Computed values

When unstrained Y2C (R-3m) is measured, a = 3.625, c = 17.964 Å (diffraction). With DFT-r2SCAN, we obtain for Y2C electride (-0.8% biaxial strain in the (0001) plane) a lattice constant a of 3.589 Å, a lattice constant c of 18.44 Å, a density of 4.596 g/cm³, a mean distance to the nearest neighbour of 2.474 Å, a shortest distance from C to its first shell of neighbours of 2.474 Å and a longest distance from C to its first shell of neighbours of 2.474 Å.